Calculated properties

C2 Cr1 N2 Nb3 (P3m1, no. 156), FM by DFT-PBEsol => E_f -0.7 eV per atom
Cu6 Pb1 Pt1 (P6̄m2, no. 187) by DFT-PBEsol => E_f 0.0 eV per atom
Au2 Ge1 La1 Sb1 (P4/nmm, no. 129) by SCAN (remark: doubtful: it includes the strain energy of another functional's geometry) => E_f -0.8 eV per atom
Se1 Ta2 (C2/m, no. 12) by OFR2 (remark: doubtful: it includes the strain energy of another functional's geometry) => E_f -0.5 eV per atom
VPt2 (I41/amd) by OFR2 (remark: doubtful: it includes the strain energy of another functional's geometry) => E_f -0.5 eV per atom; vs lab value: VPt2 (Immm): formation enthalpy = -111.6 kJ/mol, or -0.3856 eV/atom (direct synthesis calorimetry at 1473 K)
BiSbOTe2 (Cmc21) by DFT-r2SCAN => E_f -0.4 eV per atom
K3ClBr2 (P-3m1) by DFT (LDA) => E_f -2.2 eV per atom
Rh4Cu2In2BC (I4/mmm) by WC (remark: doubtful: it includes the strain energy of another functional's geometry) => E_f -0.1 eV per atom